{"compound": "Mn3Sm2Sb4S12", "space_group": "C2/m, no. 12", "method": "MS2", "remark": "in its own antiferromagnetic order; 4f moments left out", "magnetization M [μ_B/atom]": 0.00}
{"compound": "V2ZnBa2O8", "space_group": "P2_1/c, no. 14", "method": "DFT-LDA", "mean atomic volume [Å³ per atom]": 14.3, "measured": "volume = 15.12 Å³/atom (diffraction)"}
{"compound": "wurtz-stannite GaCd2AgS4", "method": "RPBE", "enthalpy of formation [eV per atom]": -0.57}
{"compound": "Cr3Ir", "space_group": "Pm-3n", "method": "PBE0", "enthalpy of formation [eV per atom]": 0.11}
{"compound": "Pb2KCl5", "space_group": "P2_1/c, no. 14", "system": "r2SCAN+rVV10 optimized structure", "method": "G₀W₀@HSE06", "remark": "it relaxed far from the starting structure", "calculated lowest direct bandgap [eV]": 5.96, "measured": "band gap = 4.79 eV (monoclinic)"}
{"compound": "perovskite CuKF3", "space_group": "I4/mcm, no. 140", "method": "PBE+D3", "enthalpy of formation [eV per atom]": -2.10}
{"compound": "perovskite ZrBaS3", "method": "r2SCAN meta-GGA", "cell length a [Å]": 7.136, "lattice constant b [Å]": 10.028, "c [Å]": 7.031, "measured": "a = 7.056, b = 9.962, c = 6.996 Å (distorted perovskite (GdFeO3 type), single crystal, 100 K, Pnma setting, single-crystal X-ray diffraction, on the paper's own axes)"}
{"compound": "AgGdGe", "space_group": "P-62m, no. 189", "method": "r2SCAN+D4", "enthalpy of formation [eV per atom]": -0.68}